formula & space group & system & lab value & theory & volume [Å³ per atom] \\
\hline
silicon(IV) sulfide & P3₂21 & - & SiS2 (I-42d): volume 21.34 Å³/atom (diffraction) & DFT-PBEsol & 21.0 \\
MgB2C2 & Pnnm & - & - & PET-MAD-S 1.6 (machine-learned potential) & 9.2 \\
Cd₃SSe₂ & Cm & - & - & PET-MAD-S 1.6 (machine-learned potential) & 27.6 \\
calcium metagermanate perovskite & Pnma & +0.5% uniaxial strain along [001] & unstrained CaGeO3 (Pnma): volume 10.32 Å³/atom (diffraction) & rigid-ion Morse (force field) & 10.5 \\
SnSiO₄ & Cmmm & - & - & DFT (LDA) & 9.7 \\
Ti2WSi2 & P4/mbm & - & - & DFT-r2SCAN & 14.7 \\
AlIn3P2AsSb & P1 & -1% uniaxial strain along [010] & - & DFT-r2SCAN & 27.0 \\
IrCuZn4 & P4/mmm & - & - & BLYP & 18.1 \\
Ge₂Sn₅Si & Cmm2 & -3% biaxial strain in the (001) plane & - & DFT-PBEsol & 30.5 \\
SnAg₄Pt & C2/m & - & - & DFT-PBEsol & 17.1 \\
wolframite-type scandium orthotantalate & - & -2% uniaxial strain along [010] & - & DFT-r2SCAN & 11.5 \\
NaGeSb & P3m1 & - & - & DFT-r2SCAN & 27.7 \\
In₅RuLa & P4/mmm & - & - & MS1 & 23.9 \\
FeCr₃Mo₂ & R3̄m & -3% uniaxial strain along [11-20] & - & OFR2 & 12.3 \\
InB3N4 & Pm & - & - & DFT (LDA) & 8.5 \\
AlLaSi & I4₁md & - & - & DFT-r2SCAN & 23.0 \\
B₂NP & P3m1 & +1% biaxial strain in the (10-10) plane & - & DFT-PBEsol & 8.8 \\
6H-carborundum & - & - & volume 10.36 Å³/atom (6-layer polytype, diffraction) & DFT-r2SCAN & 10.3 \\
CaFr₂H₄ & I4/mmm & - & - & DFT-PBEsol & 23.0 \\
Si2CGe & Pmm2 & -2.25% uniaxial strain along [010] & - & optB86b-vdW & 15.5 \\
AlSc₂InSb₄ & R3m & - & - & SevenNet-0 (machine-learned potential) & 34.4 \\
CaCdCu4O6 & Pmm2 & -3% biaxial strain in the (100) plane & - & r2SCAN+SOC & 11.5 \\
face-centered cubic gold & - & - & volume 16.88 Å³/atom (293 K, diffraction) & DFT-PBEsol & 17.0 \\
Sr₃SSe₂ & P3̄m1 & at 2 GPa & - & PET-MAD-S 1.6+D3(BJ) (machine-learned potential) & 28.1 \\